{"compound": "B2NP", "space_group": "P-4m2, tetragonal", "system": "+3% uniaxial strain along [001]", "method": "GW (G0W0 from LDA)", "theoretical smallest valence-to-conduction band gap at the same k-point [eV]": 1.738}
{"compound": "ScAlN2", "space_group": "P4/nmm", "method": "LAK", "theoretical energy gap [eV]": 0.89}
{"compound": "tetragonal hafnium(II) hydride", "system": "+1.6% biaxial strain in the (001) plane", "method": "PET-MAD-S 1.6 (machine-learned potential)", "remark": "doubtful: it relaxed to a cell whose proportions differ from the given one's by over 8%", "strain energy [meV atom⁻¹]": 2.001, "average in-plane stress (tensile positive) [GPa]": 2.517}
{"compound": "layered LiCoO2", "space_group": "R-3m", "system": "at 5 GPa", "measured": "LiCoO2 (R-3m) at ambient pressure: volume 8.04 Å³/atom (298 K, diffraction)", "method": "DFT (r2SCAN)", "cell volume per atom [Å^3/atom]": 7.8}